First-principles data

Task: estimate the r2SCAN result for Co₂CaSiSb (space group I4mm) (biaxially strained by +2.4% in the (001) plane) (remark: without LO-TO splitting).
Answer: top zone-centre optical mode 365 cm^-1

Task: estimate the MACE-MPA-0 (machine-learned potential) result for cubic Laves phase Ir₂Y (remark: without LO-TO splitting).
Answer: top zone-centre optical mode 219 cm^-1

Q: What does PBEsol give for SnHf₂Sb₃ (space group P4̄m2) (remark: without LO-TO splitting)?
A: The top zone-centre optical mode is 204 cm^-1.

Q: What does HSE06 give for InAgPdCo (space group Pmmm) (+4.5% shear deformation between [001] and [010]) (remark: without LO-TO splitting)?
A: The top zone-centre optical mode is 188 cm^-1.

Q: What does GFN1-xTB (tight binding) give for wurtzite InP (space group P6₃mc) (-1.6% [112̄0] uniaxial strain) (remark: without LO-TO splitting)?
A: The top zone-centre optical mode is 340 cm^-1.
In experiments on unstrained InP (zinc blende, F-43m), the highest zone-centre phonon is 305 cm⁻¹ (single crystal, 300 K, Raman scattering).

Q: What does HSE06 give for ScNa₂O₆Br (space group R3̄) (lattice parameters set to Na₂ScO₆I values) (remark: without LO-TO splitting)?
A: The top zone-centre optical mode is 744 cm^-1.

Task: estimate the PET-OMat-S (machine-learned potential) result for Ga₂FeSi (space group P6₃/mmc) (remark: without LO-TO splitting).
Answer: top zone-centre optical mode 363 cm^-1

Q: What does HSE06 give for InNi₂Ta (space group Fm3̄m) (remark: without LO-TO splitting)?
A: The top zone-centre optical mode is 196 cm^-1.

Task: estimate the r2SCAN result for ordered K₁.₅Li₀.₅O (space group Ibam) (remark: without LO-TO splitting).
Answer: top zone-centre optical mode 602 cm^-1

Task: estimate the PET-OMat-S (machine-learned potential) result for AuGeAs2 (space group C2/m) (+0.75% biaxial strain in the (010) plane) (remark: without LO-TO splitting).
Answer: top zone-centre optical mode 231 cm^-1

Q: What does r²SCAN+D3(BJ) give for Ag₃PO₄ (space group P3̄m1) (remark: without LO-TO splitting)?
A: The top zone-centre optical mode is 1006 cm^-1.

Task: estimate the r2SCAN result for NbCsCl₆ (space group R3̄) (at 2 GPa) (remark: without LO-TO splitting).
Answer: top zone-centre optical mode 373 cm^-1

Task: estimate the LDA result for Sn₂In₃ (space group P3̄m1) (remark: without LO-TO splitting).
Answer: top zone-centre optical mode 122 cm^-1

Task: estimate the PBEsol result for MoZnO₄ (space group I4₁/a) (remark: without LO-TO splitting).
Answer: top zone-centre optical mode 849 cm^-1
When MoZnO4 (P2/c) is measured, the highest zone-centre phonon is 878 cm⁻¹ (powder, FT-Raman).

Task: estimate the PBEsol result for V2Co3 (space group I4/mmm) (at 8 GPa) (remark: without LO-TO splitting).
Answer: top zone-centre optical mode 321 cm^-1

Task: estimate the SevenNet-0 (machine-learned potential) result for B1 PbTe (remark: without LO-TO splitting).
Answer: top zone-centre optical mode 49 cm^-1
In the lab, it shows a highest zone-centre phonon of 18 cm⁻¹ (rock salt, 5 K, optical spectroscopy).

Task: estimate the r2SCAN result for Zn₂HgMg₂Se₅ (space group R3m) (+2% [112̄0] uniaxial strain) (remark: without LO-TO splitting).
Answer: top zone-centre optical mode 323 cm^-1

Task: estimate the rVV10 result for TaRbSI₄ (space group C2) (lattice parameters set to RbTaSBr₄ values) (remark: without LO-TO splitting).
Answer: top zone-centre optical mode 465 cm^-1

Q: What does r2SCAN give for In₂RhY (space group Cmcm) (remark: without LO-TO splitting)?
A: The top zone-centre optical mode is 179 cm^-1.

Q: What does PBEsol give for V₂TiCaO₈ (space group I4̄m2) (remark: without LO-TO splitting)?
A: The top zone-centre optical mode is 919 cm^-1.

Q: What does PBEsol give for Mo₃TiSi₂C₆ (space group P3m1) (remark: without LO-TO splitting)?
A: The top zone-centre optical mode is 755 cm^-1.

Task: estimate the HSE06+D3 result for alpha-HgS (remark: without LO-TO splitting).
Answer: top zone-centre optical mode 359 cm^-1
As measured, it has a highest zone-centre phonon of 342 cm⁻¹ (Raman and infrared spectroscopy).

Q: What does r2SCAN give for NaScBa₂O₄ (space group P4/mmm) (remark: without LO-TO splitting)?
A: The top zone-centre optical mode is 529 cm^-1.

Task: estimate the HSE06 result for orthorhombic PbCsBr₃ (space group Pnma) (remark: without LO-TO splitting).
Answer: top zone-centre optical mode 146 cm^-1

Q: What does PBEsol give for MgAg2SiTe4 (space group I-4) (remark: without LO-TO splitting)?
A: The top zone-centre optical mode is 335 cm^-1.

Task: estimate the LDA result for GaSbTeO₆ (space group P312) (remark: doubtful: it relaxed to a cell whose proportions differ from the given one's by over 8%; without LO-TO splitting).
Answer: top zone-centre optical mode 636 cm^-1

Task: estimate the rVV10 result for Tl₃TeI (space group C2/m) (remark: without LO-TO splitting).
Answer: top zone-centre optical mode 102 cm^-1

Q: What does r2SCAN give for GaZnHfMg (space group Pmmm) (remark: without LO-TO splitting)?
A: The top zone-centre optical mode is 298 cm^-1.

Q: What does MACE-MPA-0 (machine-learned potential) give for TiAgGa2 (space group P4/mmm) (on the lattice of ZrAgGa2) (remark: without LO-TO splitting)?
A: The top zone-centre optical mode is 141 cm^-1.

Task: estimate the PET-OMat-S (machine-learned potential) result for Nb₃TaAsP₃ (space group Pmm2) (remark: without LO-TO splitting).
Answer: top zone-centre optical mode 378 cm^-1

Q: What does PET-MAD-S 1.6 (machine-learned potential) give for D022 NbPd3 (space group I4/mmm) (remark: without LO-TO splitting)?
A: The top zone-centre optical mode is 205 cm^-1.

Q: What does HSE06 give for InCd₂AgS₄ (space group I4̄2m) (biaxially strained by -1.5% in the (001) plane) (remark: without LO-TO splitting)?
A: The top zone-centre optical mode is 322 cm^-1.